DFT results

Formula & Space group & System & Theory & Volume per atom [Å3/atom] & experiment \\
\hline
Pd$_3$NbTe$_3$ & P2$_1$/m & - & r²SCAN+rVV10 & 22 & - \\
Ta$_2$Cu$_2$Se$_5$ & R$\bar{3}$m & - & r²SCAN+rVV10 & 19 & - \\
Tc$_3$MnO$_8$ & Cm & without spin polarization & DFT-r2SCAN & 10 & - \\
Al$_3$C$_2$N & R$\bar{3}$m & - & DFT-r2SCAN & 10 & - \\
CoAgF$_5$ & C2/c & - & r²SCAN+U & 14 & volume = 13.41 Å³/atom (293 K, diffraction) \\
Sc$_3$BSe$_6$ & C2/m & - & r²SCAN+rVV10 & 24 & - \\
ClF$_{10}$B & P4/n & - & DFT-r2SCAN & 12 & - \\
MgY$_2$O$_4$ & Imm2 & - & DFT-r2SCAN & 13 & - \\